Computed values

## KP (#19)
PET-OMAD-S (machine-learned potential) results
average volume per atom: 27 Å³/atom
expt.: volume 27.59 Å³/atom (diffraction)